Calculated properties

When a slab model of the (110) surface of cobalt disilicide (about 11 Å thick) is calculated with GGA-PBEsol, the a-axis length is 3.766 Å, the unit-cell parameter b is 5.327 Å, the average nearest-neighbor distance is 2.288 Å and the thickness between the outermost atoms is 9.408 Å. We ran rev-vdW-DF2 on the (110) face of elemental silver (7.2 Å film) and found that its vacuum work function is 4.46 eV. Experimentally, it has a work function of 4.52 eV (single crystal, (110) face, photoelectric). We ran WC on a free-standing 2D crystal of WSSe (R3m) (2 layers) (remark: doubtful) and found that its electron effective mass m* is 0.37 m_0. We ran r2SCAN meta-GGA on the (010) face of dicalcium cuprate (Immm) (5.7 Å film) and found that its vacuum work function is 3.73 eV. We ran r2SCAN meta-GGA on B substituting for N (site 1 of 2) in Ti5C2N3 (C2/m) (16.7% B) and found that its density of electronic states g(E) within roughly 0.4 eV on either side of the Fermi level is 0.289 states/eV per atom. When the (110) face of Na$_{2}$PS$_{3}$ (C2/m) (5.6 Å film) is calculated with GGA-PBEsol, the average nearest-neighbor distance is 2.283 Å, the film thickness (nucleus to nucleus) is 4.271 Å and the closest atom–atom distance is 2.017 Å. We ran GGA-PBE on Z-phase NbCrN and found that its volume per atom is 11.2 Å³ per atom. In experiments on it, the volume is 11.36 Å³/atom (diffraction). We ran DFT-LDA on Br incorporated on the S sublattice (Br$_{S}$) in a sheet of tungsten disulphide (1 in 24) (remark: doubtful) and found that its vacuum work function is 4.34 eV. We ran r2SCAN+SOC on the (110) face of intermetallic Li$_{2}$AuGa (F$\bar{4}$3m) (4.4 Å film) (remark: doubtful: it includes the strain energy of another functional's geometry) and found that its surface formation energy is 0.75 J m-2. When WTeCrMoO12 (P4) is calculated with GGA-PBEsol, the E$_{form}$ is -1.57 eV per atom. When the (11$\bar{2}$0) face of In$_{2}$NAs (R3m) (7.7 Å film) is calculated with GGA-PBEsol, the average nearest-neighbor distance is 2.245 Å, the film thickness (nucleus to nucleus) is 7.140 Å and the closest atom–atom distance is 2.090 Å. When Ca incorporated on the Sc sublattice (Ca$_{Sc}$) (site 1 of 2) in scandium gallium aluminum nitride (Sc$_{2}$Ga$_{3}$AlN$_{6}$) (P3m1) (16.7% Ca) is calculated with GGA-PBEsol, the a-axis length is 3.059 Å, the cell parameter along the c axis is 14.79 Å, the ⟨d$_{NN}$⟩ (dopant site, 6-fold coordination) is 2.299 Å and the relative change in volume per atom is 1.689 %. We ran GGA-PBE on a neutral O vacancy in rutile SnO2 (P42/mnm) (24-atom cell) and found that its average outward displacement of the defect's nearest neighbors is -0.046 Å and its largest displacement of a host atom is 0.072 Å. We ran GGA-PBEsol on the (11-20) surface of Pb4S3Se (R-3m) (4.2 Å film) and found that its electron affinity is 3.15 eV. When Ge incorporated on the Si sublattice (Ge$_{Si}$) (site 4 of 8) in tungsten molybdenum silicide (WMoSi$_{4}$) (P2) (1 in 24) is calculated with TPSS (remark: doubtful: it includes the strain energy of another functional's geometry), the energy of substitution is 0.74 eV. When calcium lead iodide (CaPbI$_{4}$) (P2/m) is calculated with HSE06 hybrid DFT, the theoretical energy band gap is 3.60 eV. When lutetium tantalum niobium oxide (Lu$_{2}$TaNbO$_{8}$) (P2) is calculated with HSE06 hybrid DFT, the theoretical energy band gap is 5.08 eV. When a neutral Al interstitial in CsAlO2 (Fd-3m) (32-atom cell, from the pure elements) is calculated with GGA-PBE, the defect formation energy is 5.96 eV. When a neutral Si vacancy (next to 1 Mo, 5 Si and 4 W) in W3MoGeSi7 (Amm2) (24-atom cell, from the pure elements) is calculated with MACE-MPA-0 (machine-learned potential), the defect formation energy is 2.27 eV. We ran GGA-PBE on the (010) face of indium gallium aluminum nitride (In$_{2}$GaAlN$_{4}$) (Cm) (6.7 Å film) and found that its IP is 5.46 eV. When As incorporated on the S sublattice (As$_{S}$) (next to 4 Cd) in Cd$_{5}$HgS$_{5}$Se (P31m) (6.67% As) is calculated with r2SCAN meta-GGA, the theoretical largest energy gap near the Fermi level is 0.717 eV and the theoretical E$_{LUMO}$ − E$_{HOMO}$ is 0.000 eV. When the (001) surface of bcc Fe (Im-3m) (14.2 Å film) is calculated with GGA-PBE, the total magnetic moment per atom is 2.42 μB per atom. When the (001) face of intermetallic CoCu$_{5}$ (P2/m) (12.4 Å film) is calculated with GGA-PBEsol, the average nearest-neighbor distance is 2.473 Å, the film thickness (nucleus to nucleus) is 10.24 Å and the closest atom–atom distance is 2.473 Å. When Cd substituting for Al in InAlAs2 (P-3m1) (1 in 9) is calculated with GGA-PBEsol, the density of electronic states g(E) within roughly 0.4 eV on either side of the Fermi level is 0.405 states/eV per atom.